DFT results

A two-dimensional (2D) nanosheet of SSeSn (P3m1) (number of layers: 1) was studied in optB88-vdW, where its calculated lowest direct bandgap equals 1.320 eV.

CuNbO3 (C2/m) was studied in HSE06 hybrid DFT, where its calculated lowest direct bandgap equals 2.353 eV. When CuNbO3 (Pc) is measured, the band gap is 1.57 eV (powder, diffuse reflectance).

Within DFT (PBEsol), the (11-20) surface of Ga3AlAs4 (P3m1) (6.1 Å film) is found to have a calculated lowest direct bandgap of 0.929 eV. As measured, Ga0.75Al0.25As (alloy, F-43m) has a band gap of 1.81 eV (film, 300 K, direct, reflectivity).

Within HSE06@PBE, a (1 0 0)-oriented Al3As2P surface (I-4m2) (3.9 Å thick film) is found to have a calculated lowest direct bandgap of 2.948 eV.

Within DFT (PBEsol), the (010) surface of InAl3AsBi3 (Cm) (4.4 Å film) is found to have a calculated lowest direct bandgap of 1.414 eV.

a (11-20)-oriented ordered Cd0.4Hg0.2Zn0.4S surface (R3m) (4.0 Å thick film) was studied in DFT-LDA, where its calculated lowest direct bandgap equals 2.117 eV.

a (1 0 0)-oriented AgAuTe surface (Cmcm) (8.8 Å thick film) was studied in DFT (PBEsol), where its calculated lowest direct bandgap equals 0.570 eV.

Within HSE06@PBE, beta-InSe is found to have a calculated lowest direct bandgap of 1.069 eV. Experiment gives it a band gap of 1.34 eV (12 K, photoluminescence).

Within HSE06@PBE, a (11-20)-oriented SeSn3Te2 surface (P-3m1) (8.7 Å thick film) is found to have a calculated lowest direct bandgap of 0.958 eV.

A (1 1 0) slab of galena (PbS) (4.2 Å thick film) was studied in HSE06 hybrid DFT, where its calculated lowest direct bandgap equals 2.606 eV. Experimentally, bulk PbS (rocksalt, Fm-3m) has a smallest direct gap of 0.41 eV (300 K).

Within HSE06@PBE, a two-dimensional (2D) nanosheet of PbSe (Cmcm) (2-layer slab) is found to have a calculated lowest direct bandgap of 1.572 eV. In experiments on bulk PbSe (rocksalt, Fm-3m), the smallest direct gap is 0.29 eV (300 K, direct).

A sheet of MoSeTe (R3m) (3 layers) was studied in DFT-LDA (remark: doubtful: the gap is so narrow that the bands may be crossed or inverted), where its calculated lowest direct bandgap equals 0.169 eV.

Within DFT (PBE), a (1 1 0)-oriented PtS4Sn surface (Imma) (10.2 Å thick film) is found to have a calculated lowest direct bandgap of 0.614 eV.

Within DFT (PBE), Br4PbSn (C2/m) is found to have a calculated lowest direct bandgap of 2.195 eV.

The (11-20) surface of MgZnSe2 (R3m) (12.2 Å film) was studied in HSE06+D3(BJ)-ATM, where its calculated lowest direct bandgap equals 3.184 eV.

Within HSE06 hybrid DFT, a (11-20)-oriented film of AsPSiZn (thickness ≈ 8 Å, indices referred to the ordered cell, Bi substituted for the outermost As) is found to have a calculated lowest direct bandgap of 0.391 eV.